Q: What does DFT-r2SCAN give for MgCd5Y3Ag3 (Imm2)?
A: The aggregate shear-wave velocity V_S is 1.809 km/s and the Debye temperature from elastic wave velocities is 217.0 K.

Q: What does DFT-PBEsol give for a Mn-on-Ni substitution (MnNi) in cubic Ni2Mg (Fd-3m, No. 227) (1 in 16)?
A: The average DOS within approximately ±0.4 eV of the Fermi level is 0.868 states/eV per atom, the DOS spin polarization near E_F is 1.71 % and the highest spin magnetic moment among all atomic sites is 2.720 μB.

Q: What does DFT-r2SCAN give for the (11-20) face of hexagonal MoNbN2 (P63/mmc, No. 194) (4.3 Å film)?
A: The average DOS within approximately ±0.2 eV of the Fermi level is 0.822 states/eV per atom.

Q: What does DFT-r2SCAN give for a Na-on-Cd substitution (NaCd) in tetragonal copper cadmium germanium selenide (1 in 4)?
A: The substitution energy is -0.4 eV.

Task: estimate the DFT-PBEsol result for orthorhombic Pt2Ni2Rh3 (Cmcm, No. 63).
Answer: average DOS within approximately ±0.4 eV of the Fermi level 1.550 states/eV per atom, DOS spin polarization near E_F -8.37 %, highest spin magnetic moment among all atomic sites 0.639 μB and formation energy referenced to the I4/mmm phases of Rh3Ni4 and Rh3Pt4 -33.29 meV atom⁻¹

Task: estimate the DFT-r2SCAN result for orthorhombic PbSr2Ge2 (Cmmm, No. 65).
Answer: a-axis length 4.040 Å, b lattice parameter 15.39 Å and lattice parameter c 4.668 Å
As measured, it has a = 4.024, b = 15.423, c = 4.633 Å (single crystal, single-crystal XRD, on the paper's own axes).

Q: What does PET-OMAD-S (machine-learned potential) give for tetragonal SnPtSc2 (P4/mmm, No. 123) (remark: without LO-TO splitting)?
A: The highest phonon wavenumber at q = 0 (without LO–TO splitting) is 237 cm^-1.

Task: estimate the DFT-r2SCAN result for the (0001) face of rhombohedral Co9Nb2Ta (R-3m, No. 166) (6.2 Å film).
Answer: average DOS within approximately ±0.2 eV of the Fermi level 0.709 states/eV per atom, DOS spin polarization near E_F -30.20 % and highest spin magnetic moment among all atomic sites 1.370 μB

Q: What does mBEEF give for triclinic Sn5Si6Ge (P1, No. 1) (remark: doubtful: it includes the strain energy of another functional's geometry)?
A: The formation energy per atom is 0.3 eV atom⁻¹.

Task: estimate the r2SCAN+D3(BJ) result for an atomically thin sheet of trigonal AlGeTe3 (P-31m, No. 162) (1 layer).
Answer: E_vac − E_CBM 3.9 eV

Q: What does DFT-r2SCAN give for the neutral Mn vacancy (VMn) in tetragonal GaMn4CuSe8 (I-4m2, No. 119) (28-atom cell, from the pure elements)?
A: The E_f is 3.0 eV.

Task: estimate the DFT-r2SCAN result for Cr3Si-type RhNb3.
Answer: a-axis length 5.148 Å
Measurements on it find a = 5.115 Å (A15, quenched from 1000 C, X-ray diffraction).

Q: What does DFT-r2SCAN give for the (100) face of orthorhombic ordered InP0.5As0.5 (Pmn21, No. 31) (10.6 Å film) (remark: doubtful: the k-mesh, or the interpolation on it, may be too coarse)?
A: The specific surface energy is 0.7 J/m^2.

Q: What does DFT-PBEsol give for a neutral Fe-on-Ta antisite in Ba3FeTa2O9 (P-3m1) (30-atom cell, from the pure elements)?
A: The E_f is 5.5 eV.

Q: What does DFT-HSE06 give for the (010) face of monoclinic Nb2Te3 (C2/m, No. 12) (5.5 Å film) (remark: doubtful: it includes the strain energy of another functional's geometry)?
A: The specific surface energy is 0.8 J/m^2.

Q: What does rev-vdW-DF2 give for the neutral As vacancy (VAs) (3-fold site) in monoclinic diarsenic triselenide (C2/m, No. 12) (30-atom cell) (remark: doubtful: the cell's symmetry or starting geometry may have kept it from a lower structure)?
A: The average outward breathing displacement of the defect's nearest neighbours is -0.077 Å and the maximum host-atom displacement Δr_max is 0.667 Å.